At the r²SCAN+rVV10 level, thortveitite-type dicalcium diarsenate shows a magnetization M of 0.00 Bohr magnetons per atom.

At the r²SCAN+U level, CrSr₃O₅ in P6₃mc shows an atomic volume of 16.7 Å3/atom.

According to r2SCAN meta-GGA, Pd₃CaSi₂ in P6/mmm has an atomic volume of 17.0 Å3/atom.

At the r2SCAN meta-GGA level, CuTlSe in Pnma shows a magnetization M of 0.00 Bohr magnetons per atom.

At the GGA-PBE level, V₆Nb₂Hf in P3̄m1 (no spin) shows an atomic volume of 15.6 Å3/atom.

According to r²SCAN+rVV10, TiCrO₃ in R32 has an atomic volume of 9.9 Å3/atom.

According to r²SCAN+D4, BiSbTeSe₂ in R3̄m has an atomic volume of 30.3 Å3/atom.

According to r²SCAN, from the Fermi surface, MoHfTe₂S₂ in P3m1 has a mean plasma energy ħω_p of 0.36 eV.

According to HSE06 hybrid DFT, AlMg₂Li₄Si in P4̄m2 has a mass density of 1.60 g/cm^3 and a ΔE vs. competing phases of 36 meV atom⁻¹.

According to HSE06 hybrid DFT, SnInCl₃ in Cmcm has a theoretical direct band gap of 2.75 eV.

According to r2SCAN meta-GGA, Li₃NO₄ in Pmn2₁ has an atomic volume of 8.7 Å3/atom.

According to HSE06 hybrid DFT, LiGeBO₄ in I4̄ has a theoretical direct band gap of 7.06 eV.

At the r2SCAN meta-GGA level, AlBePt₂ in P2₁ shows a magnetization M of 0.00 Bohr magnetons per atom.

At the r²SCAN+D4 level, PtGeI₆ in R3̄ shows a magnetization M of 0.00 Bohr magnetons per atom.

According to r2SCAN meta-GGA, Pd₆ThCa in Fm3̄m has a mass density of 10.72 g/cm^3, an E_coh per atom of 4.88 eV atom⁻¹ and a total density of states (TDOS) at E_F of 0.25 per eV per atom.

At the r2SCAN meta-GGA level, CuPdMg in Pnma shows a mass density of 7.44 g/cm^3, a ΔE vs. competing phases of 110 meV atom⁻¹, an E_coh per atom of 3.60 eV atom⁻¹ and a total density of states (TDOS) at E_F of 0.31 per eV per atom.

According to r2SCAN meta-GGA, UPa₂Si in I4/mcm has a formation energy from the elements of -0.30 eV atom⁻¹.

Experimentally, BiTeI (P3m1) has a band gap of 0.38 eV. At the evGW0 level, BiTeI (bismuth tellurium iodide) in P3m1 shows a theoretical bandgap of 1.80 eV.

According to r2SCAN meta-GGA, NbCu₂KSe₄ in Ama2 has an energy to release solid Se of 0.84 eV per Se atom and a mass fraction released as Se in the first step of 13.7 %.

Measurements on HfNCl (R-3m) find a smallest direct gap of 4.0 eV (powder, optical spectroscopy). At the r²SCAN+rVV10 level, HfNCl (hafnium chloronitride) in R3̄m shows a theoretical direct band gap of 2.87 eV.

At the r2SCAN meta-GGA level, CuLaBaSe₃ in Cmcm shows a mass density of 5.67 g/cm^3, a ΔE vs. competing phases of -48 meV atom⁻¹ and an E_coh per atom of 4.78 eV atom⁻¹.

According to GGA-PBE, AlFeCoO₄ in Imma has a formation energy from the elements of -1.64 eV atom⁻¹.

At the an optimally tuned hybrid (PBE-based) level, NaCsTe in P4/nmm shows a tuned percentage of short-range HF exchange of 44.9 % and a spatial spread of the Wannier orbital on which the hybrid functional is tuned of 3.51 Å².

According to r²SCAN+rVV10, Ag₃PS₄ (silver orthothiophosphate) in Pmn2₁ has a mass density of 4.80 g/cm^3 and an E_coh per atom of 3.42 eV atom⁻¹.